Simulation summary

Experiment gives VPt2 (Immm) a formation enthalpy of -111.6 kJ/mol (direct synthesis calorimetry at 1473 K).
Q: What does r2SCAN0 give for MoPt2-type VPt2 (Immm)?
A: The energy of formation is -0.84 eV per atom.

Q: What does DFT-r2SCAN give for Rb2KNp2O7 (P2_1)?
A: The energy of formation is -2.81 eV per atom.

Q: What does r2SCAN+rVV10 give for BiSb (R3m)?
A: The energy of formation is -0.01 eV per atom.

In experiments on ScPt (Pm-3m), the formation enthalpy is -209.6 kJ/mol.
Task: estimate the PBE0 result for B2 ScPt.
Answer: energy of formation -1.33 eV per atom

Q: What does r2SCAN+rVV10 give for Ba6P3Cl2 (C2/m)?
A: The energy of formation is -1.73 eV per atom.

Task: estimate the DFT-r2SCAN result for La2Ag3 (Cmcm).
Answer: energy of formation -0.27 eV per atom

Task: estimate the r2SCAN+U result for BiW4O12 (Fmmm).
Answer: energy of formation -2.00 eV per atom

Q: What does DFT-r2SCAN give for Sm9Ga4 (I4/m)?
A: The energy of formation is -0.46 eV per atom.

Q: What does r2SCAN0 give for jeppeite (K2Ti6O13) (C2/m)?
A: The energy of formation is -3.25 eV per atom.

Experimentally, V2C (phase not stated) has a formation enthalpy of -146 kJ/mol (298 K).
Task: estimate the r2SCAN0 result for ζ-Fe2N-type V2C.
Answer: energy of formation -0.63 eV per atom

Q: What does DFT-r2SCAN give for Cs3BiF7 (Cm)?
A: The energy of formation is -2.68 eV per atom.

Task: estimate the r2SCAN+rVV10 result for Cs4U3S10 (Cmcm).
Answer: energy of formation -1.60 eV per atom

Q: What does optB88-vdW give for SbAs (R3m)?
A: The energy of formation is -0.01 eV per atom.

Task: estimate the DFT-r2SCAN result for Y5AlGe2 (I4/mcm).
Answer: energy of formation -0.71 eV per atom

Q: What does r2SCAN+rVV10 give for a random mixed crystal of Ge0.938Pd0.062S (Pnma) (remark: The cell didn't keep the structure that is given, since its layers have bonded to each other (one Pd-S contact between them has closed from 3.23 to 2.46 Å), so its values are those of a distorted form)?
A: The energy of formation is -0.26 eV per atom.

Task: estimate the DFT-r2SCAN result for Ag2HgHF6 (Pc).
Answer: energy of formation -1.40 eV per atom